At the LDA (VWN) level, GaBiS<sub>4</sub> (#65) shows an electronic density of states near the Fermi level (within about 0.2 eV) of 0.714 states/eV per atom. According to PET-OMat-S (machine-learned potential), BaSr<sub>4</sub>Y<sub>4</sub> (#139) has an E<sub>f</sub> of 0.3 eV atom⁻¹. At the r²SCAN level, V<sub>4</sub>ZnC<sub>2</sub>As (#187) (+0.75% uniaxial deformation along [11-20]) shows a unit-cell edge length a of 3.016 Å, a cell length c of 12.02 Å, a calculated density of 6.431 g/cm3, an average distance from each atom to its closest neighbor of 2.173 Å, a shortest bond length from Zn to its first coordination sphere of 2.736 Å and a maximum first-shell Zn–neighbour separation r<sub>max</sub> of 3.034 Å. At the r²SCAN+D4 level, AlAuBaH6 (F-43m) shows an electronic density of states near the Fermi level (within about 0.2 eV) of 0.120 states/eV per atom. According to PBEsol, TaMn<sub>2</sub>Ga (#123) (ε<sub>biax</sub> = +3.6% in the (001) plane) has a V/N of 13 Å3/atom. At the PBEsol level, PbReF6 (R-3) shows a unit-cell edge length a of 5.529 Å, a cell length c of 15.65 Å, a calculated density of 6.101 g/cm3 and an average distance from each atom to its closest neighbor of 2.018 Å. At the PET-MAD-S 1.6 (machine-learned potential) level, LaAg<sub>2</sub>AlPb (#141) shows a Hill-averaged shear modulus G<sub>H</sub> of 26.72 GPa, a Young's modulus (Voigt–Reuss–Hill average) of 71.52 GPa, a highest Γ-point phonon frequency of the simulation cell of 307.2 cm⁻¹, an energy difference ΔE with respect to the P4/mmm ordered configuration of -15.08 meV per atom, a Poisson's ratio (Voigt–Reuss–Hill average) of 0.339 and a longitudinal acoustic velocity (polycrystalline average) of 3.615 km s⁻¹. According to PBEsol, ZnCdSi<sub>2</sub>As<sub>4</sub> (#82) has a θ<sub>D</sub> from elastic constants of 324.3 K. According to r²SCAN, CoNiInSb (#51) (ε<sub>biax</sub> = +3% in the (100) plane) has a total magnetic moment per atom of 0.3 μB per atom. As measured, Ti2N (I41/amd) has a volume of 12.58 Å³/atom (diffraction). At the PBEsol level, delta′-Ti2N (I41/amd) shows a V/N of 12 Å3/atom. At the PBEsol level, Sr<sub>2</sub>RhCdN (#123) shows a V/N of 22 Å3/atom. At the SevenNet-l3i5 (machine-learned potential) level, CaInI<sub>3</sub> (#160) (remark: doubtful: it includes the strain energy of another functional's geometry) shows an E<sub>f</sub> of -1.2 eV atom⁻¹. At the HSE06 level, RbKAuP (#11) shows a mean distance between the gold site and the 2 closest atoms of 2.401 Å. At the PET-MAD-S 1.6 (machine-learned potential) level, NaAuS (P63/mmc) (remark: without LO-TO splitting) shows a maximum zone-center phonon frequency (no LO-TO splitting) of 177 cm⁻¹. At the HSE06 level, Hf<sub>5</sub>FeZn<sub>4</sub> (#123) shows a total magnetic moment per atom of 0.1 μB per atom. According to r²SCAN, Cu<sub>7</sub>Al (#139) has an E<sub>f</sub> of -0.1 eV atom⁻¹.